First-principles data

r²SCAN+U gives Ba2CoGe2O7 (P-421m) (at 600 K) a κph of 1.3 W/(m·K), a monoisotopic lattice thermal conductivity of 1.3 W/(m·K), a lattice thermal conductivity κL for 100 nm grains of 1.1 W/(m·K), a thermal diffusivity due to phonons of 0.54 mm²/s, an isochoric heat capacity per unit volume of 2.35 MJ/(m³ K) and a heat-capacity-weighted anharmonic linewidth-to-frequency ratio in percent of 7.1.
r²SCAN gives Ba2Bi2O5 (P21/c) (at 300 K) a κph of 1.3 W/(m·K), a monoisotopic lattice thermal conductivity of 1.3 W/(m·K), a lattice thermal conductivity κL for 100 nm grains of 1.2 W/(m·K), a thermal diffusivity due to phonons of 0.67 mm²/s, an isochoric heat capacity per unit volume of 1.93 MJ/(m³ K) and a heat-capacity-weighted anharmonic linewidth-to-frequency ratio in percent of 6.4.
r²SCAN predicts that apatite-type Ba5P3O12Br (at a temperature of 300 K) has a κph of 1.1 W/(m·K), a monoisotopic lattice thermal conductivity of 1.1 W/(m·K), a lattice thermal conductivity κL for 100 nm grains of 0.90 W/(m·K), a thermal diffusivity due to phonons of 0.59 mm²/s, an isochoric heat capacity per unit volume of 1.79 MJ/(m³ K) and a heat-capacity-weighted anharmonic linewidth-to-frequency ratio in percent of 5.1.
r²SCAN gives BaBi2Al4O12 (I4/m) (at 600 K) a κph of 2.6 W/(m·K), a monoisotopic lattice thermal conductivity of 2.6 W/(m·K), a lattice thermal conductivity κL for 100 nm grains of 2.1 W/(m·K), a thermal diffusivity due to phonons of 0.81 mm²/s, an isochoric heat capacity per unit volume of 3.17 MJ/(m³ K) and a heat-capacity-weighted anharmonic linewidth-to-frequency ratio in percent of 2.8.
r²SCAN gives Ca2GeB2O7 (P-42_1m, no. 113) (at a temperature of 300 K) a κph of 7.1 W/(m·K), a monoisotopic lattice thermal conductivity of 7.2 W/(m·K), a lattice thermal conductivity κL for 100 nm grains of 4.6 W/(m·K), a thermal diffusivity due to phonons of 2.8 mm²/s, an isochoric heat capacity per unit volume of 2.54 MJ/(m³ K) and a heat-capacity-weighted anharmonic linewidth-to-frequency ratio in percent of 1.7.
As measured, SnZnP2 (I-42d) has a thermal conductivity of 4.2 W/(m K) (polycrystal, 300 K, flash thermal diffusivity). r²SCAN gives chalcopyrite SnZnP2 (at a temperature of 300 K) a κph of 38 W/(m·K), a monoisotopic lattice thermal conductivity of 44 W/(m·K), a lattice thermal conductivity κL for 100 nm grains of 11 W/(m·K), a thermal diffusivity due to phonons of 23 mm²/s, an isochoric heat capacity per unit volume of 1.64 MJ/(m³ K) and a heat-capacity-weighted anharmonic linewidth-to-frequency ratio in percent of 0.36.
r²SCAN predicts that AlIn2ScO6 (R3, no. 146) (at a temperature of 300 K) has a lattice contribution to the thermal conductivity parallel to a of 11 W/(m·K), a κL along b of 11 W/(m·K) and a lattice thermal conductivity κl in the c direction of 11 W/(m·K).
r²SCAN gives Ag2BeSnS4 (I-4) (at 300 K) a lattice contribution to the thermal conductivity parallel to a of 1.1 W/(m·K), a κL along b of 1.1 W/(m·K) and a lattice thermal conductivity κl in the c direction of 0.83 W/(m·K).